r²SCAN predicts that BaAu3Si (P4/nmm) has a lattice constant a of 6.595 Å, a cell length c of 5.240 Å, a D_calc of 11.02 g/cm^3 and an average distance from each atom to its closest neighbor of 2.670 Å. As measured, it has a = 6.488, c = 5.305 Å (single crystal, single-crystal X-ray diffraction).

revM06 predicts that kesterite CZTS (-2.4% uniaxial strain along [110]) has a calculated electronic band gap of 3.17 eV.

PET-MAD-S 1.6 (machine-learned potential) gives RbLiSnF6 (P312) (remark: without LO-TO splitting) a highest-frequency Γ mode without LO–TO splitting of 559 cm^-1.

rVV10 gives PdSe2 (C2/c) a cell volume per atom of 21.5 Å3/atom. As measured, PdSe2 (Pbca) has a volume of 21.20 Å³/atom (diffraction).

r²SCAN predicts that monoclinic Li2BaSiSTeSe2 (Cm, No. 8) has a cell volume per atom of 26.1 Å3/atom.

HSE06+D3(BJ) gives C22H12N2O2S (P-1) (at 3 GPa) (remark: doubtful: the cell isn't fully relaxed) a calculated direct gap Eg,dir of 1.302 eV and a hole effective mass (harmonic mean over directions) of 4.843 m0.

rVV10 gives monoclinic C4H3BrN2 (P21/c, No. 14) (at 4 GPa) a cell volume per atom of 10.2 Å3/atom. When C4H3BrN2 (P21/c) at ambient pressure is measured, the volume is 12.61 Å³/atom (193 K, diffraction).

MACE-MPA-0 (machine-learned potential) gives MgMnCu2N (P4/mmm) (remark: not the ground state) a lowest zone-centre optic mode frequency (negative when imaginary) of 60.63 cm^-1.

r²SCAN predicts that tetragonal magnesium acetylide (P42/mnm, No. 136) has a calculated direct gap Eg,dir of 3.232 eV.

vdW-DF-cx predicts that rhombohedral LuGe3O6H3 (R3m, No. 160) (remark: doubtful: it includes the strain energy of another functional's geometry) has an E_f of -1.43 eV/atom.

r²SCAN predicts that orthorhombic Zr5In3 (Cmmm, No. 65) has a lattice constant a of 8.914 Å, a b lattice parameter of 8.933 Å, a cell length c of 4.474 Å, a D_calc of 7.463 g/cm^3 and an average distance from each atom to its closest neighbor of 3.119 Å.

HSE gives fergusonite lutetium tantalate (C2/c, No. 15) (+0.5% biaxial strain in the (001) plane) a calculated direct gap Eg,dir of 5.862 eV, a hole effective mass (harmonic mean over directions) of 1.743 m0, a strain energy Es of 0.444 meV per atom and an average in-plane normal stress (+ tensile, − compressive) of 1.262 GPa.

GGA-PBEsol gives Ga5AlP5As (P3m1) a calculated electronic band gap of 1.03 eV.

HSE gives orthorhombic In4SiS3 (Pmmm, No. 47) a density of electronic states g(E) within roughly 0.4 eV on either side of the Fermi level of 0.250 states/eV per atom.

r²SCAN gives PdNi3Si2 (P-6m2) (on the lattice of CoNi3Si2) a density of electronic states g(E) within roughly 0.2 eV on either side of the Fermi level of 0.495 states/eV per atom.

HSE06@PBE predicts that monoclinic Cd6S2Se3Te (Pm, No. 6) has a calculated direct gap Eg,dir of 1.078 eV.

HSE predicts that triclinic ZnCdMnNbO6 (P1, No. 1) (spins alternating (100) planes) has a maximum local spin moment of 3.746 Bohr magnetons.

HSE gives BaSiTe3 (C2/m) a cell volume per atom of 36.6 Å3/atom.

GAM predicts that tetragonal Ta4VW (P4mm, No. 99) has a cell volume per atom of 17.1 Å3/atom.

MACE-MPA-0 (machine-learned potential) gives tetragonal CoPtNi2Si4 (I4mm, No. 107) (-1.2% biaxial strain in the (001) plane) a cell volume per atom of 12.3 Å3/atom.

HSE12 predicts that tetragonal Co2PtAl3 (P4/mmm, No. 123) has a cell volume per atom of 12.1 Å3/atom.

r²SCAN gives ZrNbO4 (I-4m2) a D_calc of 4.985 g/cm^3, an average distance from each atom to its closest neighbor of 2.054 Å, a lattice constant a of 3.996 Å, a cell length c of 10.35 Å and a mean bond length between the Zr site and its 6 nearest neighbours of 2.098 Å.

PET-OMAD-S (machine-learned potential) gives rhombohedral Nb3WS6 (R3, No. 146) a bulk modulus K of 135 GPa.

r²SCAN gives Fe3Pb4 (C2/m) a density of electronic states g(E) within roughly 0.4 eV on either side of the Fermi level of 0.572 states/eV per atom and a maximum local spin moment of 2.945 Bohr magnetons.

r²SCAN gives tetragonal Mn5CoZn4 (P4/mmm, No. 123) an E_f of -0.15 eV/atom.

PET-OMat-S (machine-learned potential) gives Ba2RuFeO6 (Fm-3m) (+1.5% uniaxial strain along [111], other dimensions held) a strain energy Es of 2.466 meV per atom and a tension-positive uniaxial stress of 3.864 GPa.

r²SCAN gives rhombohedral Co3CuAl3 (R3m, No. 160) (-1.5% uniaxial strain along [0001]) (remark: doubtful) a strain energy Es of 2.445 meV per atom and a tension-positive uniaxial stress of -4.203 GPa.

DFT-LDA gives monoclinic CdSbO2F (P21/m, No. 11) (+2% uniaxial strain along [010]) a calculated electronic band gap of 2.03 eV.

HSE gives orthorhombic Pt2Ni3CuAl6 (Amm2, No. 38) a calculated electronic band gap of 0.00 eV.

r²SCAN predicts that monoclinic Cr3WB4 (Pc, No. 7) (+1.2% biaxial strain in the (001) plane) has a cell volume per atom of 9.0 Å3/atom.

HSE gives SbTlF6 (R-3) a calculated electronic band gap of 5.56 eV.

GGA-PBEsol gives triclinic Au5BiS4 (P-1, No. 2) an E_f of -0.04 eV/atom.